| compound | space group | system | method | remark | result | experiment |
|---|---|---|---|---|---|---|
| rhombohedral scandium aluminum oxide ScAl<sub>3</sub>O<sub>6</sub> | R3 | - | MACE-MPA-0 (machine-learned potential) | - | polycrystalline transverse sound velocity 5.368 km s⁻¹; Debye temperature from elastic wave velocities 841.1 K | - |
| (11-20)-oriented rhombohedral lithium magnesium hydride LiMgH<sub>3</sub> surface | R3c | 5.0 Å film | PBE | - | slab thickness d between the centres of the outermost atoms 4.438 Å; shortest interatomic distance 1.810 Å | - |
| orthorhombic platinum indium arsenide Pt<sub>2</sub>InAs | Pmn2<sub>1</sub> | - | PBE | - | density of electronic states g(E) within roughly 0.2 eV on either side of the Fermi level 0.294 states/eV per atom | - |
| monoclinic tantalum titanium tin selenide TaTi<sub>2</sub>SnSe<sub>8</sub> | P2/m | - | optB88-vdW | - | density of electronic states g(E) within roughly 0.4 eV on either side of the Fermi level 0.358 states/eV per atom | - |
| tetragonal platinum indium phosphide Pt<sub>5</sub>InP | P4/mmm | point defect Ag<sub>In</sub>, 1 in 4 | PBEsol | doubtful: it includes the strain energy of another functional's geometry | energy of substitution 1.63 eV | - |
| Bi<sub>2</sub>Sb<sub>2</sub>S<sub>3</sub>Te<sub>3</sub> | - | point defect Cl<sub>S</sub> (next to 3 Sb) in a sheet, 1 in 6 | PBEsol | doubtful | net magnetic moment of the simulation cell (spin only) 0.298 μB; largest local spin magnetic moment μ<sub>spin</sub> 0.021 μB | - |
| MgNSe3 | R-3 | sheet, 1 layer | PET-OMat-S (machine-learned potential) | doubtful: it includes the strain energy of another functional's geometry | formation energy per atom 0.04 eV atom⁻¹ | - |
| Pd3PtGe2Si2 | Cm | - | LDA | - | average volume per atom 15.0 A^3/atom | - |
| rhombohedral BiSbBr<sub>6</sub> | R3 | - | PET-OMAD-S+D3(BJ) (machine-learned potential) | - | VRH shear modulus G 7.66 GPa; Young's modulus E in the Hill approximation 19.55 GPa; elastic constant C<sub>11</sub> 26.92 GPa; elastic constant C<sub>12</sub> 11.29 GPa; elastic constant C<sub>13</sub> 7.96 GPa; elastic constant C<sub>33</sub> 24.01 GPa | - |
| monoclinic intermetallic FePtNi | Cm | neutral point defect C<sub>i</sub>, 36-atom cell | r2SCAN | - | density of electronic states g(E) within roughly 0.4 eV on either side of the Fermi level 0.737 states/eV per atom; spin polarization near E<sub>F</sub> -56.68 %; net magnetic moment of the simulation cell (spin only) 48.95 μB; largest local spin magnetic moment μ<sub>spin</sub> 3.263 μB | - |
| orthorhombic In<sub>6</sub>P<sub>5</sub>As | C222 | point defect Ge<sub>P</sub> (site 1 of 3), 10% Ge | PBEsol | doubtful | net magnetic moment of the simulation cell (spin only) 0.203 μB; largest local spin magnetic moment μ<sub>spin</sub> 0.024 μB | - |
| scandium sulfide ScS | - | (110) surface slab, about 11 Å thick | PBEsol | - | lattice parameter a 3.643 Å; b lattice parameter 5.153 Å; average nearest-neighbor distance ⟨d<sub>NN</sub>⟩ 2.520 Å; z<sub>max</sub> − z<sub>min</sub> of the atomic positions 9.312 Å | - |
| rhombohedral scandium oxide Sc<sub>2</sub>O<sub>3</sub> | R-3c | - | PBEsol | - | average volume per atom 11.5 A^3/atom | Sc2O3 (Ia-3): volume = 11.80 Å³/atom (diffraction) |
| (001)-oriented tetragonal tin fluoride SnF<sub>2</sub> surface | P4<sub>1</sub>2<sub>1</sub>2 | 10.7 Å film | PBE | - | VBM depth below vacuum 5.60 eV | - |
| PdAl | - | (001) film, about 7 Å thick, with Hf for the outermost Al | PBE | - | theoretical electronic band gap 0.00 eV | - |
| orthorhombic intermetallic TaWMo<sub>2</sub> | Cmm2 | point defect Ti<sub>Ta</sub>, 25% Ti | PBE | - | lattice parameter a 3.185 Å; b lattice parameter 4.558 Å; lattice constant c 8.979 Å; avg. dopant–NN distance (8 neighbors) 2.785 Å; relative change in mean atomic volume -0.689 % | - |